Simulation summary

tetragonal Bi$_{2}$O$_{2}$Te (I4/mmm) by DFT (PBEsol) → electronic density of states near the Fermi level (within about 0.4 eV) 0.074 states/eV per atom
A15 V3Pd (Pm-3n) by HSE06 hybrid DFT → cell volume per atom 13.5 Å³/atom; vs experiment: volume = 14.07 Å³/atom (diffraction)
orthorhombic MoRuCoSi$_{3}$ (Pmm2) by HSE06 hybrid DFT → computed electronic band gap 0.00 eV
orthorhombic Hf$_{3}$NbO$_{8}$ (Cmmm), uniaxial strain ε = -1% along [001] by r2SCAN meta-GGA → length of lattice vector a 7.184 angstrom, unit-cell edge length b 10.08 angstrom, lattice parameter c 3.527 angstrom, mass density 9.835 g/cm^3, average distance from each atom to its closest neighbor 2.171 angstrom, shortest Nb–neighbor distance in the first coordination shell 2.159 angstrom
rhombohedral Pd$_{3}$Au$_{2}$Sn$_{3}$ (R$\bar{3}$m) by DFT (PBEsol) (remark: doubtful) → electronic density of states near the Fermi level (within about 0.2 eV) 0.389 states/eV per atom
orthorhombic Y$_{3}$NbO$_{7}$ (Pnma) by HSE12 → computed electronic band gap 5.01 eV
trigonal Sr$_{3}$Mg$_{2}$Ag$_{2}$Bi$_{4}$ (P$\bar{3}$m1), (0001) in-plane biaxial strain of -2.4% by HSE06 hybrid DFT → computed direct band gap 0.207 eV
tetragonal Ti$_{5}$Se$_{4}$ (I4/m), at a pressure of 5 GPa by PET-OMat-S (machine-learned potential) → cell volume per atom 17.4 Å³/atom